| Formula | Space group | Case | Theory | Remark | Result | experiment |
|---|---|---|---|---|---|---|
| SrGaAlTe4 | P4/nbm | - | PET-OMat-S+D3(BJ) (machine-learned potential) | - | bulk modulus K 27 GPa | - |
| Ag5BiF8 | C2/m | - | LDA | doubtful: it includes the strain energy of another functional's geometry | formation energy from the elements -1.30 eV/atom | - |
| Ca2InIO6 | R3 | - | r2SCAN | doubtful | directionally averaged hole effective mass (harmonic mean) 2.977 m₀ | - |
| BaNb2O6 | C2/m | - | HSE06 | - | cell volume per atom 15.6 A^3/atom | BaNb2O6 (P21/c): volume 13.86 Å³/atom (diffraction) |
| Rb2NaIrCl6 | Fm-3m | - | LDA | - | electron band mass 0.61 m₀ | - |
| Al6TeSe5 | C2/m | - | SevenNet-l3i5 (machine-learned potential) | - | polycrystalline transverse sound velocity 2.692 km/s; θD^el 323.7 K | - |
| CsNaZn2Sb2 | P-3m1 | - | PBEsol | - | formation energy from the elements -0.33 eV/atom | - |
| Ca2Si3GeO10 | P-1 | - | TM | doubtful: it includes the strain energy of another functional's geometry | formation energy from the elements -2.82 eV/atom | - |
| HfAu | Pmma | - | r2SCAN | - | formation energy from the elements -0.45 eV/atom | - |
| Ga5AlSb6 | P3m1 | - | r²SCAN+rVV10 | - | formation energy from the elements -0.21 eV/atom | - |
| TiNbP2 | P-3m1 | on the lattice of TiWP2 | HISS | without LO-TO splitting | highest Γ-point phonon frequency 442 1/cm | - |
| Rb2ZnH4 | I4/mmm | - | TASK | doubtful | directionally averaged hole effective mass (harmonic mean) 0.551 m₀ | - |
| SrPdO3 | P63mc | - | HSE06 | without LO-TO splitting | highest Γ-point phonon frequency 657 1/cm | - |
| TiO2 | Pnma | - | PBEsol+DMFT | - | maximum long-time d-shell magnetic moment in the paramagnetic phase 0.000 Bohr magnetons; largest equal-time local magnetic moment of any d shell 1.163 Bohr magnetons | - |
| Zn5NiO6 | C2/m | +4.5% shear strain between [100] and [010] | OFR2 | - | total magnetic moment per atom 0.17 μB/atom | - |
| RbNa4AuP2 | R-3m | - | PBEsol | - | bulk modulus K 21 GPa | - |
| YScSb | P4/nmm | - | r2SCAN | - | unit-cell parameter a 4.340 Å; unit-cell edge length c 8.162 Å; calculated density 5.521 g/cm³; mean nearest-neighbor separation 3.090 Å; average distance from Y to its 5 nearest neighbors 3.147 Å | - |
| Al2CO | I-42d | -1% uniaxial strain along [100] | HSE06 | - | computed Eg^dir 3.245 eV | - |
| Hf3PtAl3Si2 | P-62m | - | HISS | - | computed band-gap energy 0.00 eV | - |
| MgZn4O5 | C2/m | - | PBEsol+D3(BJ) | doubtful: it includes the strain energy of another functional's geometry | formation energy from the elements -1.72 eV/atom | - |
| Si2CSn | Fmm2 | -1.5% biaxial strain in the (010) plane | r2SCAN | - | lowest optical phonon frequency at Γ (imaginary shown as negative) 147.6 1/cm | - |
| CaLaFe2C2 | Imma | - | HSE06 | - | aggregate compressional wave velocity VP 5.063 km/s; polycrystalline transverse sound velocity 2.696 km/s; θD^el 351.3 K | - |
| Zr2CoNi | P21/m | - | HSE06 | - | computed band-gap energy 0.00 eV | - |
| BaAgSeF | P4/nmm | +2% uniaxial strain along [100] | PBEsol | - | total energy per atom referenced to zero strain 1.918 meV/atom; longitudinal stress in uniaxial tension (+) or compression (−) 1.430 GPa | - |
| Bi2InTe4Cl | C2/m | - | HSE06 | - | computed band-gap energy 1.13 eV | - |
| CoPdPt2Ni4Ge2Si2 | I4mm | - | PBEsol | - | density of electronic states g(E) within roughly 0.4 eV on either side of the Fermi level 0.410 states/eV per atom; G_VRH 63.23 GPa; E_VRH 172.7 GPa; highest Gamma-point phonon wavenumber of the calculated cell 420.1 1/cm; alloy formation enthalpy from the P4mm parent compounds PdPtNi2GeSi and CoPtNi2GeSi -1.933 meV/atom; Poisson's ratio (Voigt–Reuss–Hill average) 0.365 | - |
| CsNaSn2O3 | C2 | - | r2SCAN | - | lowest optical phonon frequency at Γ (imaginary shown as negative) 39.66 1/cm; one-third of the trace of the high-frequency dielectric tensor 3.870; orientationally averaged refractive index in the long-wavelength limit 1.967 | - |
| 1T-VS2 | P-3m1 | +2.4% uniaxial strain along [11-20] | r²SCAN+D3(BJ)+SOC | - | density of electronic states g(E) within roughly 0.2 eV on either side of the Fermi level 0.340 states/eV per atom; maximum atom-resolved spin moment 1.177 Bohr magnetons; maximum on-site orbital magnetic moment (absolute value) 0.019 Bohr magnetons | - |
| ZnWS4 | C2/c | - | rVV10 | - | lowest optical phonon frequency at Γ (imaginary shown as negative) 21.44 1/cm | - |
| Y3GaSe2 | Immm | +2% biaxial strain in the (001) plane | r2SCAN | - | cell volume per atom 25.3 A^3/atom | - |
| Mg2NiO3 | Immm | -1.5% uniaxial strain along [100] | r²SCAN+rVV10 | - | computed band-gap energy 2.98 eV | - |
| Zr3IrCuNiAl3 | P-6 | - | SOGGA | - | cell volume per atom 16.2 A^3/atom | - |